[hybrid DFT (HSE06)] Hf2 In1 Sc4 Tl1 [P4/mmm], 3 + 3 superlattice: density of states within about 0.4 eV of the Fermi level = 0.769 states/eV per atom
[optB88-vdW] Ge2 Lu1 Mn2 Ru2 Sc1 Si2 [C222], 1 + 1 superlattice: density of states within about 0.4 eV of the Fermi level = 0.519 states/eV per atom, spin polarisation near the Fermi level = -5.57 %, largest spin moment on one atom = 2.620 μB
[DFT (r2SCAN)] Fe1 Hf1 Ni1 Zr1 [Amm2]: density of states within about 0.4 eV of the Fermi level = 0.817 states/eV per atom
[vdW-DF3-opt1] Bi2 Sc3 Te1 [P-3m1]: density of states within about 0.4 eV of the Fermi level = 0.495 states/eV per atom
[SCAN] Sn4S2Se5Te [P3m1]: density of states within about 0.4 eV of the Fermi level = 0.144 states/eV per atom
[DFT (PBEsol)] Co2 Nb1 [Fd-3m]: density of states within about 0.4 eV of the Fermi level = 1.512 states/eV per atom
[DFT (PBEsol)] Ge1 Ho1 Ti1 [P4/nmm]: density of states within about 0.4 eV of the Fermi level = 2.351 states/eV per atom, spin polarisation near the Fermi level = -54.14 %, largest spin moment on one atom = 3.630 μB [expt.: ordered moment 10 μB (for Ho, 2 K, neutron powder diffraction)]
[DFT (PBEsol)] Hf4Os2Al3In3 [P-3m1], 2 + 2 superlattice: density of states within about 0.4 eV of the Fermi level = 0.649 states/eV per atom, shear modulus (Hill average) = 81.73 GPa, Young's modulus (Hill average) = 207.8 GPa, Poisson's ratio (Hill average) = 0.271, longitudinal speed of sound in a polycrystal = 4.721 km/s, transverse speed of sound in a polycrystal = 2.646 km/s
[DFT (LDA)] Au1 Fe1 Y2 [P4/mmm]: density of states within about 0.4 eV of the Fermi level = 0.871 states/eV per atom
[hybrid DFT (HSE06)] Co1 Ge4 La2 Pd1 Si2 [P4mm], 2 + 2 superlattice: density of states within about 0.4 eV of the Fermi level = 0.269 states/eV per atom
[BEEF-vdW] Sr3Zn [P4/mmm]: density of states within about 0.4 eV of the Fermi level = 1.029 states/eV per atom
[rMS-RPBEl] Ag1 Cu4 Ni1 [Amm2]: density of states within about 0.4 eV of the Fermi level = 0.455 states/eV per atom
[DFT (r2SCAN)] Ag1 Au4 La1 [F-43m]: density of states within about 0.4 eV of the Fermi level = 0.501 states/eV per atom
[r2SCAN+D3(BJ)] Cd1 Mg1 N1 Sc1 [P2/m], 1 + 1 superlattice: density of states within about 0.4 eV of the Fermi level = 0.611 states/eV per atom
[DFT (LDA)] C1 Hf1 Ti1 [R3m], 1 + 1 superlattice: density of states within about 0.4 eV of the Fermi level = 0.478 states/eV per atom
[GFN1-xTB (tight binding)] NbWS4 [R-3m], 1 + 1 superlattice: density of states within about 0.4 eV of the Fermi level = 0.668 states/eV per atom